PBE+D4 run on Al2Se3 [R3], +0.75% biaxial strain in the (0001) plane finished: cell volume per atom = 25 Å^3/atom; vs expt.: unstrained Al2Se3 (Cc): volume = 24.63 Å³/atom (diffraction)
r2SCAN run on NbCoCu [Imma], -2.4% [001] uniaxial strain finished: DOS within ~0.2 eV of EF = 0.907 states/eV per atom, electron spin polarization in an energy window around EF = 0.06 %, largest atomic spin magnetic moment = 1.698 μ_B, energy relative to the unstrained structure = 2.900 meV per atom, uniaxial stress σ (positive in tension) = -3.055 GPa
LDA run on thortveitite (Sc₂Si₂O₇) [C2/m] finished: directional harmonic mean hole mass ⟨1/mh*⟩⁻¹ = 3.162 m0
PW91+U run on infinite-layer CaFeO₂ [P4/mmm] finished: magnetic moment per atom = 1.0 Bohr magnetons per atom
PBEsol run on ordered Sc₀.₅Ga₀.₅N [R3̄m] finished: static dielectric constant ε0 = 46
PBE run on RuNiSi₂ [P4/mmm] finished: DOS within ~0.2 eV of EF = 0.360 states/eV per atom
LDA run on ordered GaTe₀.₅Se₀.₂₅S₀.₂₅ [P3m1] finished: C33 = 31.65 GPa, C44 = 8.95 GPa, ν (Hill average) = 0.273
PBE run on Hf₅SiN₈ [F4̄3m] finished: frequency of the lowest Γ-point optical mode (negative values denote imaginary frequencies) = 42.49 cm^-1, optical anisotropy Δn (ne − no) = 0.000
PBE run on AlN, (112̄0) biaxial strain, ε = -4.5% finished: ε⊥ (normal to the (112̄0) plane) = 3.591 %
rSCAN run on Na₂TiMoO₆ [R3], under biaxial strain of +3% in the (0001) plane, other dimensions fixed finished: calculated band gap Eg = 2.4 eV
PBEsol run on Ge₅C₃ [P4̄3m] finished: D_calc = 5.742 g/cm^3, mean distance to the closest neighbouring atom = 2.086 Å, unit cell dimension a = 4.869 Å, mean distance d_avg of the 4 nearest atoms from the Ge site = 2.145 Å
PBE run on ordered HfS₀.₅Se₁.₅, 2D form, strained +6% along both in-plane axes finished: frequency of the lowest Γ-point optical mode (negative values denote imaginary frequencies) = 31.84 cm^-1